Calculated properties

compound, space group, system, functional, remark, result, measured
Li2PdAg2, No. 123, -, rev-vdW-DF2, -, density 7.57 g/cm³; energy above competing phases 18 meV/atom; states at Fermi level 0.24 per eV per atom, -
K3Cu2MgF9, No. 63, -, DFT (r2SCAN), -, density 3.76 g/cm³; energy above competing phases 17 meV/atom; cohesive energy 4.10 eV/atom, -
Zn4SeS3, I-42m, -, DFT (r2SCAN), -, volume 20.3 Å³/atom, -
CaLaMg2Au3Te2, No. 129, -, DFT (r2SCAN), -, energy of formation -1.03 eV/atom, -
Pb4TiSn2TeO13, No. 4, temperature: 300, "Boltzmann equation in PET-MAD, on a structure that the potential relaxed and DFT didn't", -, "mean lattice thermal conductivity at 300 K by the Boltzmann equation in a learned potential 0.91 W/(m K); lattice thermal conductivity in its best direction at 300 K by the Boltzmann equation in a learned potential 1.01 W/(m K); lattice thermal conductivity in its worst direction at 300 K by the Boltzmann equation in a learned potential 0.85 W/(m K); ratio of the best direction's lattice thermal conductivity to the worst's at 300 K by the Boltzmann equation in a learned potential 1.19; mean lattice thermal conductivity with one isotope of each element at 300 K by the Boltzmann equation in a learned potential 0.92 W/(m K); mean width of the phonons, as a share of their frequency, at 300 K by the Boltzmann equation in a learned potential 6.40 %", -
Ni3Zn4Ge4, No. 215, -, DFT (r2SCAN), -, volume 15.2 Å³/atom, -
RbVTeO6, Ima2, temperature: 300, hybrid DFT (HSE06), -, lattice thermal conductivity in its best direction at 300 K by the Boltzmann equation in HSE06 2.61 W/(m K); mean lattice thermal conductivity with one isotope of each element at 300 K by the Boltzmann equation in HSE06 2.01 W/(m K); share of the heat-carrying phonons' scattering that is by four-phonon collisions at 300 K by the Boltzmann equation in HSE06 11.5 %; free path beyond which half of the heat is carried at 300 K by the Boltzmann equation in HSE06 2.7 nm; lattice thermal conductivity along a at 300 K by the Boltzmann equation in HSE06 2.61 W/(m K); lattice thermal conductivity along b at 300 K by the Boltzmann equation in HSE06 1.89 W/(m K), -
WBO3, P63/m, -, r²SCAN+U, -, largest atomic moment 1.51 μB; magnetisation 0.00 T; lead of parallel spins over the best other order -180 meV per magnetic atom, -
Sr7Mn4O15, No. 14, -, r²SCAN+U, -, energy of formation -2.71 eV/atom, -
W6Mo, R-3m, (11-20) surface, r²SCAN+D4, -, work function 4.79 eV, -
YTc2, No. 57, -, DFT (r2SCAN), -, bulk modulus 164 GPa, -
PbAs2Te4, No. 15, (100) surface plane, r²SCAN+rVV10, -, surface energy 0.30 J/m2, -
HgTaSe2, P-6m2, -, r²SCAN+rVV10, -, volume 25.2 Å³/atom, -
HoAlB4, No. 65, -, DFT (r2SCAN), -, resistivity at 300 K of a square wire 8 nm wide in r2SCAN 17.4 μΩ cm, -
tungsten monoboride, No. 194, (10-12) surface plane, DFT (r2SCAN), perhaps lowered by a distortion, surface energy 2.29 J/m2, -
Lu5Co3, No. 130, -, DFT (r2SCAN), -, bulk modulus 60 GPa, -
BaCa2P2, P-3m1, -, r²SCAN+rVV10, -, lattice thermal conductivity in its best direction at 300 K by the Boltzmann equation in r2SCAN 4.54 W/(m K); share of the lattice thermal conductivity in r2SCAN with dispersion forces at 300 K that is left in grains of 50 nm 54 %, -
BaCaSi, Pnma, -, DFT (r2SCAN), -, shear modulus 20 GPa; Young's modulus 51 GPa, -
Cu2Ag6Zn3Si2, No. 51, -, DFT (r2SCAN), -, "share of the positive part of the expansion at 300 K that modes with a negative Grüneisen parameter cancel, by r2SCAN 0.00 %; mean linear thermal expansion at 300 K in the full quasi-harmonic approximation by r2SCAN 23.9 10⁻⁶/K; mismatch between 21 × 10⁻⁶/K and the mean linear thermal expansion at 300 K by r2SCAN 0.8 10⁻⁶/K", -
CdZn2Ge3As2P4, No. 43, (010) surface plane, DFT (r2SCAN), -, surface energy 0.74 J/m2, -
germanium selenide, No. 11, -, optB86b-vdW, -, net moment 0.00 μB/atom, -
wurtzite magnesium selenide, -, -, DFT (r2SCAN), -, electronic permittivity by r2SCAN 4.24, "MgSe (rock-salt, Fm-3m): electronic permittivity 5.95"
WMoS8, Amm2, -, vdW-DF-cx, -, volume 20.2 Å³/atom, -
Ba2InTaS6, No. 14, -, DFT (r2SCAN), -, static permittivity 160.6, -
Os4Te3Se5, No. 1, -, r²SCAN+rVV10, -, energy of formation -0.20 eV/atom, -
Ti3RuO8, No. 10, -, r²SCAN+U, -, shear modulus 114 GPa; Young's modulus 296 GPa, -
arsenic triselenide, No. 12, -, r²SCAN+rVV10, -, volume 24.2 Å³/atom, volume 23.13 Å³/atom (diffraction)
BaSrIn4I8, No. 82, -, r²SCAN+rVV10, -, net moment 0.00 μB/atom, -
AlSi2As, No. 160, -, DFT (r2SCAN), -, energy of formation -0.21 eV/atom, -
BiAuO2, No. 11, -, DFT (r2SCAN), -, energy of formation -0.82 eV/atom, -
CdGe2As2Cl2, No. 164, -, r²SCANh, -, energy of formation -0.61 eV/atom, -
rock-salt ScS, Fm-3m, spin-orbit: if heavy, linear response in r²SCAN, -, electron-phonon coupling λ 0.87, "electron–phonon coupling constant 0.61 (rocksalt, ceramic, by McMillan's formula, specific heat with McMillan formula)"